First-principles data

DFT-PBEsol predicts that Ga2PAs [No. 8] (-2% biaxial strain parallel to (100)) has a theoretical direct band gap of 1.133 eV. Experiment gives GaP0.5As0.5 (alloy, F-43m) a smallest direct gap of 2.04 eV (polycrystal, 1e+17 carriers per cm³, 300 K, electroreflectance).
r2SCAN+rVV10 gives HfTiZr2O8 [C222] a theoretical direct band gap of 3.396 eV.
rVV10 predicts that BiSb3SeTe5 [No. 8] ((010) biaxial strain, ε_∥ = +2.4%, ε_⊥ = 0) (remark: doubtful: the gap is so narrow that the bands may be crossed or inverted) has a theoretical direct band gap of 0.125 eV.
revPBE predicts that alpha-CsCl [Pm-3m] (+0.5% biaxial strain in the (001) plane) has a theoretical direct band gap of 5.085 eV. As measured, unstrained CsCl (CsCl type, Pm-3m) has a band gap of 8.3 eV (mostly low-temperature values).
GW (G0W0@PBE) predicts that InGaSe2 [No. 6] has a theoretical direct band gap of 1.145 eV.
DFT-PBEsol predicts that ScGaN2 [P-4m2] (+3% uniaxial strain along [100]) has a theoretical direct band gap of 2.611 eV.
DFT (LDA) gives Al3GaN4 [No. 221] (+1.5% biaxial strain parallel to (001)) a theoretical direct band gap of 1.632 eV. Measurements on Al3GaN4 (alloy, P63mc) find a band gap of 5.2 eV (film, doped, 295 K, photoluminescence).
WC predicts that RbLuSe2 [No. 166] (-1.5% strain applied along the [0001] axis) has a theoretical direct band gap of 2.525 eV.
GW (G0W0@PBE) gives zinc-blende CdS [No. 216] a theoretical direct band gap of 2.023 eV. Measurements on it find a band gap of 2.5 eV.
DFT-r2SCAN gives cubic GeTe a theoretical direct band gap of 0.180 eV.
HSE06@PBE gives Al8Te4Se3S [P3m1] (-3.6% biaxial strain in the (0001) plane, other dimensions held) a theoretical direct band gap of 2.084 eV.
GW (G0W0@PBE) gives rock-salt NaBr a theoretical direct band gap of 6.550 eV. Experimentally, NaBr (Fm-3m) has a band gap of 7.7 eV (single crystal).